compound  space group  case  method  remark  result  experiment
GeSiO₄  #5  under uniaxial strain of -3% in the [001] direction  MACE-MPA-0 (machine-learned potential)  -  volume per atom 16 Å^3/atom  -
RbMgInP2  P-4m2  -  DFT-PBEsol  -  orientationally averaged effective hole mass (harmonic average) 0.720 m0  -
Al₇Ni  #139  +3.6% isotropic strain within the (001) plane  DFT (LDA)  -  min. optical phonon freq. at Γ (imag. as negative) 35.87 cm^-1  -
Hg2BiBr  R-3m  -  MACE-MPA-0 (machine-learned potential)  -  min. optical phonon freq. at Γ (imag. as negative) -36.72 cm^-1  -
AlB₃N₄  #6  ε = +2% along [100], all other strain components zero  GW (G₀W₀@PBEsol)  -  computed band gap 4.3 eV  -
HfNi2Si2  I4/mmm  +1.2% biaxial strain in the (001) plane  DFT-PBE  -  unit cell dimension a 3.798 Å; c 9.565 Å; density 8.475 g cm⁻³; mean nearest-neighbour distance 2.398 Å; shortest center-to-vertex distance in the Si coordination polyhedron 2.267 Å; longest center-to-vertex distance in the Si coordination polyhedron 2.305 Å  -
FeRb₂Ge₂O₆  #20  -  DFT (r2SCAN)  -  max. atomic spin moment ms 3.590 Bohr magnetons  -
PdCo4  I4/mmm  -  DFT-PBEsol  -  magnetic moment per atom 1.4 μB/atom  -
Ba4Te3Se  Pm-3m  -  DFT-PBEsol  -  computed minimum vertical band gap 1.492 eV  -
hexagonal InNi₂  #194  -  DFT-PBE  doubtful  D(E) averaged from about 0.2 eV below to about 0.2 eV above EF 0.618 states/eV per atom  -
InAl7N8  P3m1  on the lattice of GaAl7N8  LAK  -  computed minimum vertical band gap 2.208 eV  -
TiHfN₂  #187  -  rSCAN  -  volume per atom 11 Å^3/atom  -
B2 MoW  -  initialized in the P4/mmm phase  EAM (force field)  -  modulus of rigidity (Hill average) 137.4 GPa; Young's modulus (Voigt–Reuss–Hill average) 356.9 GPa; elastic stiffness coefficient c11 488.1 GPa; elastic stiffness coefficient c12 199.1 GPa; elastic stiffness coefficient c44 132.9 GPa; energy relative to the CsCl-type phase 0.00 meV per atom  -
Sn₅Si₃  #1  -1.6% isotropic strain within the (001) plane  DFT-PBEsol  -  D(E) averaged from about 0.2 eV below to about 0.2 eV above EF 0.291 states/eV per atom; E(ε) − E(0) 4.004 meV per atom; ⟨σ∥⟩ (tension positive) -1.583 GPa  -
CuAg2BN2  I4/mmm  -  DFT-PBEsol  -  E_form 0.6 eV per atom  -
zirconium titanate  #65  -  PET-OMAD-S (machine-learned potential)  without LO-TO splitting  top zone-centre optical mode 772 cm^-1  ZrTiO4 (zirconium titanate, Zr/Ti disordered, Pbcn): highest zone-centre phonon = 790 cm⁻¹ (powder, Raman spectroscopy)
Mo₃WS₈  #25  -  r2SCAN+D3(BJ)-ATM+SOC  -  computed band gap 0.9 eV  -
SnIn₄Au₃  #99  -  rev-vdW-DF2  doubtful: it includes the strain energy of another functional's geometry  E_form -0.1 eV per atom  -
GaY₃Li₄Se₈  #160  -  DFT-PBE  -  E_form -1.3 eV per atom  -
Heusler Ga₂IrLi  -  -  DFT-PBEsol  -  D(E) averaged from about 0.2 eV below to about 0.2 eV above EF 0.387 states/eV per atom; mean magnitude of the group velocity on the Fermi surface 8.169 10⁵ m/s; modulus of rigidity (Hill average) 44.54 GPa; Young's modulus (Voigt–Reuss–Hill average) 120.9 GPa; elastic stiffness coefficient c11 161.6 GPa; elastic stiffness coefficient c12 131.5 GPa  -
selenium(IV) oxide  #92  -  SevenNet-l3i5 (machine-learned potential)  -  volume per atom 16 Å^3/atom  SeO2 (P42/mbc): volume = 14.75 Å³/atom (286 K, diffraction)
HT-clinoenstatite magnesium metasilicate  -  under uniaxial strain of +1% in the [001] direction  PBE+D3(BJ)  -  computed minimum vertical band gap 4.607 eV  unstrained MgSiO3 (enstatite, Pbca): band gap = 8.8 eV (300 K, normal-incidence specular reflectance)
SnHfSe₄  #164  -  CHGNet 0.3.0+D3(BJ) (machine-learned potential)  -  volume per atom 24 Å^3/atom  -
NbZrBa₂O₆  #123  -  DFT-PBE  without LO-TO splitting  top zone-centre optical mode 616 cm^-1  -